Computed values

* BN in P-6m2, +0.5% uniaxial strain along [0001]: LDA (remark: without LO-TO splitting) top zone-centre optical mode 1382 1/cm; vs measured: unstrained BN (hexagonal, AA' stacking, P63/mmc): highest zone-centre phonon = 1366 cm⁻¹ (Raman spectroscopy)
* ZnSiN2 in R-3m: GGA-PBEsol (remark: without LO-TO splitting) top zone-centre optical mode 722 1/cm
* CdAl2O4 in P-42m, No. 111: PET-OMAD-S (machine-learned potential) (remark: without LO-TO splitting) top zone-centre optical mode 720 1/cm
* ZnHg3Te4 in Amm2, No. 38: PET-MAD-S 1.6 (machine-learned potential) lowest optical phonon frequency at Γ (imaginary shown as negative) 18.26 1/cm
* Cu4Sb in I4/m, No. 87: HSE12 lowest optical phonon frequency at Γ (imaginary shown as negative) 97.64 1/cm
* alpha-CdSO4, at 2 GPa: GGA-PBEsol elastic-constant Debye temperature TD 359.4 K
* CoAuIn in Imma, No. 74: HSE cell volume per atom 18.1 A^3/atom
* HfFeGa5 in P4/mmm, No. 123: MS-B86bl cell volume per atom 15.7 A^3/atom
* ZrCdIn2 in P4/mmm, No. 123: LAK (remark: doubtful) mean Fermi speed 8.335 10⁵ m/s
* Fe4Ga4SiGe in C2/m: GGA-PBEsol (remark: not the ground state) density of electronic states g(E) within roughly 0.4 eV on either side of the Fermi level 0.923 states/eV per atom, near-EF spin polarization -46.77 %, GH 65.38 GPa, E_VRH 166.2 GPa, Γ-point frequency of the computational cell's topmost phonon branch 376.6 1/cm, largest local spin magnetic moment μ_spin 1.248 Bohr magnetons
* Ag2ZnPbTe4 in I-42m, No. 121: r²SCAN cell volume per atom 33.0 A^3/atom
* Rh3Sn in P6_3/mmc, No. 194, in the unit cell of Ni3Sn: HSEsol theoretical bandgap 0.00 eV